Simulation summary

formula; space group; system; functional; remark; result; experiment
In3Al2P5; Imm2; neutral Al vacancy, 30-atom cell; r2SCAN; -; "computed widest gap near the Fermi level 1.550 eV; computed gap between filled and empty levels 0.000 eV"; In3Al2P5 (alloy, P63mc): band gap 2.23 eV (nanostructure, 300 K, photoluminescence)
(11-20) Al2GaIn2As5 surface; R3m, No. 160; t_film = 8.3 Å; LDA; -; computed band gap 1.11 eV; -
(100) ZnMgO2 surface; Pmmn, No. 59; t_film = 4.6 Å; PBE; -; work function 4.57 eV; -
2H-molybdenum(IV) telluride; P63/mmc, No. 194; Te_Mo× center, 24 atoms per supercell; PBE; -; computed gap between filled and empty levels 0.000 eV; -
yttrium monoaluminate (YAlO3); R-3c, No. 167; -; PBEsol; -; mean electron mass 1.11 electron masses; -
lithium bisulfide (LiHS); Pmc21, No. 26; Sb_S center (site 1 of 2), on 1 of 8 sublattice sites; PBEsol; -; "computed widest gap near the Fermi level 1.785 eV; computed gap between filled and empty levels 0.217 eV"; -
(010) MoNb surface; Cmmm, No. 65; t_film = 4.5 Å; PBEsol; -; surface energy 2.75 J/m²; -
rhombohedral germanium(II) telluride; -; -; PBEsol; -; bulk modulus 42 GPa; bulk modulus 36.7 GPa (resonant ultrasound spectroscopy at room temperature)
In4GaP3As2; R3m; -; MACE-MPA-0 (machine-learned potential); -; bulk modulus 60 GPa; -
Na9Sb2P; C2/m, No. 12; Te_Sb center, on 1 of 4 sublattice sites; TPSS; doubtful; "net spin moment of the cell 0.002 μB; largest spin moment on one atom 0.000 μB"; -
CuAu-ordered AlGaN2; P-4m2, No. 115; -; LDA; -; "computed widest gap near the Fermi level 3.200 eV; computed gap between filled and empty levels 3.200 eV"; -
Ti2Na2Sb2O; I4/mmm, No. 139; Sb_i× center, 35 atoms per supercell; PBEsol; -; density of states within about 0.4 eV of the Fermi level 0.461 states/eV per atom; -
(100) Ti2LaKO6 surface; I-42m, No. 121; t_film = 5.5 Å; MACE-MPA-0 (machine-learned potential); -; surface energy 0.65 J/m²; -
Sn4Ge4Te9S3; P1, No. 1; -; rVV10; -; volume 32.4 Å³ per atom; -
RbSbO3; Pm-3m, No. 221; -; PBEsol; doubtful; density of states within about 0.4 eV of the Fermi level 0.118 states/eV per atom; -
YInN2; P3m1; -; SevenNet-0 (machine-learned potential); -; "elastic constant C44 40.19 GPa; highest zone-centre vibration of the computed cell 494.0 cm⁻¹"; -